| Compound | Space group | Case | Theory | Remark | Result | measured |
|---|---|---|---|---|---|---|
| TiNb5Ta2C6 | #38 | - | PET-OMAD-S (machine-learned potential) | - | formation enthalpy -0.68 eV atom⁻¹ | - |
| Fe2O3 | R-3c | - | r2SCAN | doubtful: the run may have ended in a false, metastable or unconverged electronic or spin state | atomic volume 8.7 A^3/atom | volume 10.04 Å³/atom (diffraction) |
| YAsTe | P4/nmm | neutral As-on-Te antisite, 48-atom cell, from the pure elements | PET-OMat-S (machine-learned potential) | doubtful: the cells may differ in a second way, such as a distortion that only some of them made, so their differences needn't come from the stated change | energy of formation 0.99 eV | - |
| Ba4GaGe7 | P-6m2 | - | HSE06 | - | DOS within ~0.4 eV of E_F 0.459 states/eV per atom; maximum phonon frequency at Γ (simulation cell) 221.7 cm^-1 | - |